## MgZnTi2O6 (P-1)
r2SCAN meta-GGA results
first-step mass gain due to Si uptake: 5.0 %

## tetragonal CsMnTe2 (I-4m2)
a test of r2SCAN+rVV10's magnetic order (no splitting calculated) results
HSE06 mean altermagnetic band splitting: 0.000 eV

## PdSnF8 (Imm2)
r2SCAN+rVV10 results
magnetic moment per atom: 0.00 μB/atom

## Ba2La2Co4O11 (Cmmm)
r2SCAN meta-GGA results
formation energy per atom: -2.29 eV atom⁻¹

## trigonal CaCO3 (calcium carbonate) (P3_221)
HSE06 hybrid DFT results
computed minimum direct energy gap: 7.41 eV

## Pd2HgSb2 (P21/m)
r2SCAN+rVV10 results
V/N: 21.6 Å^3/atom

## SnCl2 (Cm)
HSE06 hybrid DFT results
computed minimum direct energy gap: 3.94 eV
lab value: SnCl2 (Pnma): band gap 3.9 eV (300 K, diffuse reflectance)

## cubic LiNi2O4 (Fd-3m)
r2SCANh results
V/N: 9.1 Å^3/atom